marcasite-type iron diselenide / rVV10 / E_form: -0.30 eV per atom [observed: formation enthalpy = -108.7 kJ/mol, or -0.3755 eV/atom (powder, 298.15 K, assessed thermochemical data)]
V₄KO₁₀ in Cmcm, No. 63 / PBE (remark: without LO-TO splitting) / highest-frequency Γ mode without LO–TO splitting: 1043 cm^-1
La4Cu6MnS10 in P-1 / revTPSS / magnetic moment: 0.24 μB/atom
NaCl-type tin monotelluride / BEEF-vdW, with its ensemble's spread / E_form: -0.29 eV per atom [observed: formation enthalpy = -59.4 kJ/mol]
orpiment (diarsenic trisulfide) in P2₁/c, No. 14, geometry from r2SCAN plus rVV10 nonlocal correlation / HISS / theoretical energy gap: 3.12 eV [observed: band gap = 2.5 eV (monoclinic)]
orthorhombic stannous sulfide in Pnma, No. 62 / HSEsol / theoretical energy gap: 1.05 eV [observed: band gap = 1.16 eV (orthorhombic (GeS-type, Pnma), single crystal, 20 K, x-polarised optical absorption)]
indium trifluoride in R3̄c, No. 167, with r2SCAN cell and atomic positions / HISS / theoretical direct band gap: 7.63 eV [observed: band gap = 8.2 eV]
rhombohedral bismuth triselenide in R3̄m, No. 166 / vdW-DF3-opt2 / bulk modulus B: 38 GPa [observed: bulk modulus = 32.9 GPa (powder, equation-of-state fit)]
rutile tin(IV) oxide, with r2SCAN cell and atomic positions / G0W0 from r2SCAN / theoretical energy gap: 3.31 eV [observed: band gap = 3.6 eV (bulk)]
Fe2SiO4 in Pnma / vdW-DF-cx / E_form: -1.72 eV per atom [observed: formation enthalpy = -1479.4 kJ/mol (fayalite, 298 K, assessed for consistency with phase equilibria)]
cotunnite-type SnCl2 in Pnma / r²SCAN / atomisation energy per atom: 3.07 eV per atom [observed: cohesive energy = 870.6 kJ/mol (atomisation enthalpy at 298 K)]
Tl2CdSnSe4 in I-42m / vdW-DF2 / cell parameter a: 8.510 Å / c lattice constant: 7.247 Å [observed: a = 8.049, c = 6.857 Å (polycrystal, powder X-ray diffraction)]
K3CdB5O10 in P21/c / r²SCAN / cell parameter a: 7.563 Å / lattice parameter b: 18.825 Å / c lattice constant: 8.364 Å / unit cell parameter beta: 120.75 degrees
rock-salt rubidium fluoride / BEEF-vdW / longitudinal wave velocity v_l: 3.28 km s⁻¹ / transverse elastic wave velocity: 1.86 km s⁻¹ / Debye temp.: 210 K [observed: longitudinal speed of sound = 3.416 km/s (rock salt, 295 K, Hill average of single-crystal constants, ultrasonic pulse), transverse speed of sound = 1.828 km/s (rock salt, 295 K, Hill average of single-crystal constants, ultrasonic pulse), Debye temperature = 216 K (NaCl structure, 298 K, from Debye-Waller factors, X-ray/neutron diffraction or Mossbauer)]
AlTi₂C MAX phase in P6₃/mmc, No. 194 / vdW-DF2 (remark: the same as without the splitting, since it is a metal in vdW-DF2) / highest Γ phonon frequency (with NAC): 588 cm^-1
CaF2 in Fm-3m / revTPSS / single-crystal elastic constant C33: 159 GPa / single-crystal elastic constant C44: 33.0 GPa / single-crystal elastic constant C66: 33.0 GPa [observed: C44 = 33.9 GPa (fluorite, single crystal, 298 K), C66 = 33.8 GPa (fluorite, single crystal)]